formula, symmetry, method, remark, result, expt.
iridium (Ir), -, r²SCAN+rVV10, -, compressional wave velocity v_p 5.64 km s⁻¹; speed of sound (shear) 3.30 km s⁻¹; Debye temp. 450 K, "longitudinal speed of sound 5380 m/s, or 5.38 km/s (fcc, 293 K), transverse speed of sound 3.29 km/s (polycrystal), Debye temperature 420 K (low-temperature value)"
1T-titanium disulfide, -, vdW-DF3-opt2, -, ΔH_f -1.4 eV/atom, "formation enthalpy -426.9 kJ/mol (powder, combustion calorimetry)"
double perovskite TaAlCa2O6, -, r²SCAN+D3, "of the electrons alone, at long wavelengths", index of refraction (n) 2.00; refractive index anisotropy (Δn) 0.0145, -
tetragonal spinel lithium zinc niobate, No. 95, revPBE, -, volume per atom 12 A^3/atom, "volume 11.07 Å³/atom (293 K, diffraction)"
rutile MgF2, P42/mnm, "PBEsol, at 300 K with vibrations, on the crystal relaxed again in that", -, volume per atom 11 A^3/atom, volume 10.88 Å³/atom (diffraction)
orthorhombic Ag2SO4, Fddd, r²SCANh, -, calculated minimum direct band gap 2.92 eV, -
kamiokite (Mo3Fe2O8), -, r²SCAN0, -, volume per atom 11 A^3/atom, volume 11.20 Å³/atom (diffraction)
cesium bismuth selenide CsBi3Se5, No. 62, optB88-vdW, -, unit cell dimension a 22.640 angstrom; lattice constant b 4.193 angstrom; lattice constant c 12.540 angstrom, "a = 22.74, b = 4.171, c = 12.472 Å (293 K, diffraction, on the paper's own axes)"
orthorhombic perovskite strontium plumbate, -, "HSE06, corrected for spin-orbit coupling", -, calculated minimum direct band gap 1.40 eV, band gap 1.76 eV (optical)
zinc telluride (ZnTe), -, LAK, -, G_iso 24.7 GPa; tensile modulus (isotropic) 62.9 GPa; orientation-averaged Poisson's ratio 0.272; c11 66.9 GPa; c12 35.7 GPa; c13 35.7 GPa, "shear modulus 23.5 GPa, Young's modulus 61.1 GPa, Poisson's ratio 0.3, C11 71.34 GPa (cubic, single crystal, 298 K, constant E), C12 40.8 GPa (zincblende, 298 K)"
C15 Cr2Nb, -, rVV10, -, volume per atom 14 A^3/atom, volume 14.13 Å³/atom (diffraction)
cesium tin iodide (CsSnI3), No. 62, B3LYP, it relaxed far from the starting structure, calculated minimum direct band gap 2.02 eV, -
europium palladium silicide EuPd2Si2, No. 139, r²SCAN+rVV10, -, ΔH_f -0.9 eV/atom, -
α-lithium iridate, -, AM05, -, magnetic moment per atom 0.0 Bohr magnetons per atom, -
mercurous fluoride (HgF), No. 139, r²SCANh, -, ΔH_f -1.4 eV/atom, formation enthalpy -246.2 kJ/mol (298 K)
yttrium nickel silicide YNiSi3, No. 65, rev-vdW-DF2, -, compressional wave velocity v_p 7.13 km s⁻¹; speed of sound (shear) 4.30 km s⁻¹; Debye temp. 557 K, "Debye temperature 466 K (orthorhombic Cmmm, single crystal, calorimetric, thermal relaxation calorimetry)"
wurtzite CdS, P63mc, rVV10, -, unit cell dimension a 4.200 angstrom; lattice constant c 6.846 angstrom, a = 4.14 Å
zircon-type ZrSiO4, -, DFT-PBE, -, G_iso 96.8 GPa; tensile modulus (isotropic) 251 GPa; orientation-averaged Poisson's ratio 0.295; c11 370 GPa; c12 58.4 GPa; c13 143 GPa, "shear modulus 108.92 GPa (zircon, single crystal, 298 K, Hill average from single-crystal elastic constants, ultrasonic pulse), Young's modulus 195 GPa (zircon, 298 K), Poisson's ratio 0.25 (zircon, 298 K), C11 424.4 GPa (zircon), C12 69.2 GPa (zircon), C13 160 GPa (zircon, 293 K, resonant ultrasound spectroscopy)"
Heusler GaFeCo2, -, DFT-r2SCAN, -, local spin moment on Co 1.33 Bohr magnetons, -
luberoite (Pt5Se4), -, rev-vdW-DF2, -, ΔH_f -0.3 eV/atom, formation enthalpy -265.4 kJ/mol (298 K)
filled skutterudite Fe4PrP12, -, revPBE+D3, 4f moments left out, local spin moment on Fe 0.00 Bohr magnetons, -
δ-MoN, P63mc, r²SCAN+D3, -, volume per atom 10 A^3/atom, volume 10.01 Å³/atom (diffraction)
Fe2P-type Pt2Ge, -, vdW-DF3-opt2, -, unit cell dimension a 6.800 angstrom; lattice constant c 3.496 angstrom, "a = 6.68, c = 3.53 Å (Fe2P type)"
senarmontite (antimony trioxide), -, DFT-PBEsol, -, unit cell dimension a 11.062 angstrom, "a = 11.15 Å (alpha, cubic senarmontite, 300 K, powder neutron diffraction)"